{"compound": "zincite (zinc oxide)", "method": "r2SCAN", "remark": "without LO-TO splitting", "highest zone-center phonon [cm-1]": 544, "expt.": "highest zone-centre phonon = 552 cm⁻¹ (the silent B1 mode, at 10 K, by inelastic neutron scattering, on a single crystal)"}
{"compound": "Fe2Ni2Al", "space_group": "R-3m", "method": "r2SCAN", "remark": "without LO-TO splitting", "highest zone-center phonon [cm-1]": 346}
{"compound": "ZrSi2C3", "space_group": "Imm2", "method": "PET-OMAD-S (machine-learned potential)", "remark": "without LO-TO splitting", "highest zone-center phonon [cm-1]": 801}
{"compound": "Sn3Ge8Pb", "space_group": "P3m1", "system": "(11-20) plane strained biaxially by -2.25%", "method": "GFN1-xTB (tight binding)", "remark": "without LO-TO splitting", "highest zone-center phonon [cm-1]": 251}